Calculated properties

Task: estimate the HSE06 result for Ga3AlN2As2 [Pmm2].
Answer: theoretical band gap 0.00 eV

Q: What does DD-PBE0 give for copper aluminum ditelluride (CuAlTe2) [Pm]?
A: The theoretical band gap is 1.52 eV.
Experiment gives CuAlTe2 (I-42d) a band gap of 2.06 eV.

Q: What does HSE12s+SOC give for BiMg2Ba4AsSb2 [Pm]?
A: The theoretical band gap is 0.75 eV.

Q: What does HSE06 give for Nb3Ti3C4N2 [P4mm]?
A: The theoretical band gap is 0.00 eV.

Q: What does r²SCAN+D3(BJ) give for copper metasilicate (CuSiO3) [Pmma] (-0.5% biaxial strain in the (001) plane) (remark: not the ground state)?
A: The theoretical band gap is 1.36 eV.
Experimentally, unstrained CuSiO3 (dehydrated dioptase, R-3) has a band gap of 3.52 eV (powder, 300 K, UV-VIS reflectance).

Q: What does LDA (VWN) give for MgTiRhIn [F-43m]?
A: The theoretical band gap is 0.52 eV.

Q: What does HSE06 give for MoWN [P2/m]?
A: The theoretical band gap is 0.00 eV.

Q: What does HSE06 give for ZnPtSc [P-62m]?
A: The theoretical band gap is 0.00 eV.

Task: estimate the r²SCANh result for magnesium boron nitride (Mg3BN3) [P4/mmm] (at 4 GPa).
Answer: theoretical band gap 1.27 eV

Task: estimate the HSE06 result for SnPb4Te5 [R-3m] (-3% biaxial strain in the (0001) plane).
Answer: theoretical band gap 0.37 eV
Measurements on Pb0.8Sn0.2Te (alloy, Fm-3m) find a band gap of 0.21 eV (300 K, p-type, near-surface region, from extrapolation of capacitance curve, electrolyte capacitance-voltage).

Task: estimate the mBJ result for SrBa3O4 [Cmmm].
Answer: theoretical band gap 3.52 eV

Q: What does HSE06+D3(BJ) give for 2H-niobium disulfide?
A: The theoretical band gap is 0.00 eV.
When it is measured, the band gap is 0 eV (a metal, no gap).

Q: What does PBE0-1/3 give for MgV2O6 [C2/m] (-2.4% uniaxial strain along [100]) (remark: doubtful: a label or description may not fit the structure that was computed)?
A: The theoretical band gap is 5.81 eV.

Task: estimate the HSE06 result for Ga2AuCu3Ca4 [Cm].
Answer: theoretical band gap 0.00 eV

Task: estimate the r²SCAN result for L12-ordered CuAu3 (+3.6% shear strain between [110] and [001]).
Answer: theoretical band gap 0.00 eV
Experiment gives unstrained CuAu3 (ordered L1_2, Pm-3m) a band gap of 0 eV (metallic, no gap).

Q: What does r²SCAN give for AgKRbSb [Ama2]?
A: The theoretical band gap is 1.47 eV.

Task: estimate the SOGGA result for InScPbCa [F-43m].
Answer: theoretical band gap 0.00 eV

Q: What does PBEsol give for Al2Ga2InAs5 [I-4m2]?
A: The theoretical band gap is 0.60 eV.

Task: estimate the r²SCAN result for CdMgSe2 [P-4m2].
Answer: theoretical band gap 2.04 eV

Task: estimate the DD-RSH-CAM result for SbAlSe3 [R3m].
Answer: theoretical band gap 0.98 eV

Task: estimate the rev-vdW-DF2 result for anti-Ruddlesden-Popper Ca4Sb2O.
Answer: theoretical band gap 0.87 eV

Q: What does TASK give for KGeAs [P63mc] (on the lattice of KGeP)?
A: The theoretical band gap is 1.74 eV.

Q: What does r²SCAN give for KCo2As2 [I4/mmm]?
A: The theoretical band gap is 0.00 eV.
In the lab, KCo2As2 (I4/mmm) shows a band gap of 0 eV (a metal, no gap).

Task: estimate the HSE06 result for cadmium gallate (CdGa2O4) [Fd-3m] (on the lattice of CdIn2O4).
Answer: theoretical band gap 2.16 eV

Q: What does HSE06 give for HfZrSnN [P-6m2]?
A: The theoretical band gap is 0.00 eV.

Q: What does HSEsol give for Na2Cs4PAs [P-6m2]?
A: The theoretical band gap is 0.85 eV.

Task: estimate the HSE06 result for Au2TiHf [P4mm].
Answer: theoretical band gap 0.00 eV

Task: estimate the GW (G0W0 from r²SCAN) result for CsKRb2Mg4P4 [I4mm].
Answer: theoretical band gap 2.67 eV

Q: What does HSEsol give for IrRu [P4/nmm]?
A: The theoretical band gap is 0.00 eV.

Q: What does HISS+SOC give for AlIn3As2SbP [Cm]?
A: The theoretical band gap is 0.98 eV.

Task: estimate the HSE06+D3(BJ) result for Mo2SeTe3 [Pm] (+3% uniaxial strain along [100]).
Answer: theoretical band gap 0.00 eV

Q: What does LDA (VWN) give for AlSc2N3 [Immm] (at 5 GPa)?
A: The theoretical band gap is 0.33 eV.